Simulation summary

formula & space group & case & method & remark & result & experimental value \\
\hline
3C-silicon carbide & - & pressurized to 5 GPa & DFT-PBE & without LO-TO splitting & highest phonon wavenumber at q = 0 (without LO–TO splitting) 813 cm-1 & SiC (3C (zinc blende), F-43m) at ambient pressure: highest zone-centre phonon 797.5 cm⁻¹ (292 K, FTIR reflectance) \\
CsNa3I4 & Pm-3m & - & PET-OMAD-S (machine-learned potential) & - & volume 41.2 Å³/atom & - \\
wurtzite GeC & P63mc & at 3 GPa & GFN1-xTB (tight binding) & - & volume 12.2 Å³/atom & - \\
β′-AgMg & - & pressurized to 2.5 GPa & DFT-r2SCAN & - & near-Fermi-level density of states (DOS, window half-width ≈ 0.2 eV) 0.260 states/eV per atom; average band velocity magnitude at E$_F$ 13.31 10⁵ m/s & - \\
2H-silver gallium oxide & P6$_3$/mmc & - & DFT-PBEsol & without LO-TO splitting & highest phonon wavenumber at q = 0 (without LO–TO splitting) 684 cm-1 & AgGaO2 (3-layer polytype, R-3m): highest zone-centre phonon 674 cm⁻¹ (powder, Raman) \\
alpha-titanium & - & - & DFT-PBE & without LO-TO splitting & highest phonon wavenumber at q = 0 (without LO–TO splitting) 184 cm-1 & - \\
rhombohedral NbHfC$_2$ & R-3m & - & PBE+SOC & - & near-Fermi-level density of states (DOS, window half-width ≈ 0.2 eV) 0.315 states/eV per atom; average band velocity magnitude at E$_F$ 6.406 10⁵ m/s & - \\
tetragonal LiKTe & P4/nmm & under uniaxial strain of +2% in the [001] direction & DFT (LDA) & - & volume 27.8 Å³/atom & unstrained LiKTe (P4/nmm): volume 30.12 Å³/atom (diffraction) \\